Computed values

trigonal ScB5N6 (space group P3m1)
functional: PBE+D3(BJ)
remark: doubtful
DOS within ~0.4 eV of EF: 0.104 states/eV per atom

rhombohedral AlBiO3 (space group R3c), at 2.5 GPa, initial structure P1
functional: DFT-PBE
volume per atom: 11 Å³ per atom

rhombohedral GaPt8Lu2Sb (space group R3m)
functional: SevenNet-0 (machine-learned potential)
formation energy from the elements: -0.7 eV/atom

PdNiSn2 (space group Pmn21), on the lattice of PdNiGe2
functional: DFT-PBEsol
total DOS at the Fermi energy: 0.238 states/eV per atom

Li3NbS4 (space group P-43m)
functional: optB88-vdW
remark: without LO-TO splitting
highest-frequency Γ mode without LO–TO splitting: 482 cm⁻¹

hexagonal MoZrN2 (space group P-6m2), pressurized to 7.5 GPa
functional: DFT-PBE
volume per atom: 11 Å³ per atom

tetragonal NiCu5Ti4 (space group P4/mmm), same cell size and shape as Ti4Co5Ni
functional: DFT-PBEsol
remark: doubtful
DOS within ~0.2 eV of EF: 1.002 states/eV per atom
largest local spin magnetic moment μ_spin: 0.464 μB

Hf3Al3C5 (space group P63/mmc), +2% biaxial strain in the (0001) plane
functional: CHGNet 0.3.0 (machine-learned potential)
strain energy Es: 10.05 meV atom⁻¹
mean in-plane stress σ∥ (positive = tensile): 6.551 GPa

cubic gallium(III) nitride, uniaxial strain ∥ [111]: +0.5%
functional: MACE-MPA-0 (machine-learned potential)
remark: without LO-TO splitting
highest-frequency Γ mode without LO–TO splitting: 497 cm⁻¹
experimental value: unstrained GaN (F-43m): highest zone-centre phonon 552 cm⁻¹

tetragonal CuBiSeO (space group P4/nmm)
functional: DFT-PBEsol
remark: without LO-TO splitting
highest-frequency Γ mode without LO–TO splitting: 416 cm⁻¹

MnNi4In (space group P63mc)
functional: DFT-PBE
volume per atom: 13 Å³ per atom

orthorhombic W2Ta (space group Fmmm), uniaxial strain ∥ [100]: +2%
functional: SevenNet-l3i5 (machine-learned potential)
volume per atom: 17 Å³ per atom

NbWS4 (space group P-6m2)
functional: r2SCAN+rVV10
DOS within ~0.2 eV of EF: 0.406 states/eV per atom

cubic PbAgCoFe (space group F-43m), pressurized to 12 GPa
functional: DFT-PBEsol
remark: doubtful
DOS within ~0.2 eV of EF: 0.479 states/eV per atom
spin polarization near the Fermi level: -16.73 %

Al4TeSe2S, sheet, +1% uniaxial strain in its plane, at right angles to a shortest lattice vector
functional: DFT-PBEsol
remark: doubtful
CBM depth below vacuum: 3.9 eV

rhombohedral Al2GaInO6 (space group R32), 100% unlike-species pairs, R32 ordering
functional: DFT-PBEsol
remark: doubtful
orientationally averaged effective hole mass (harmonic average): 2.598 mₑ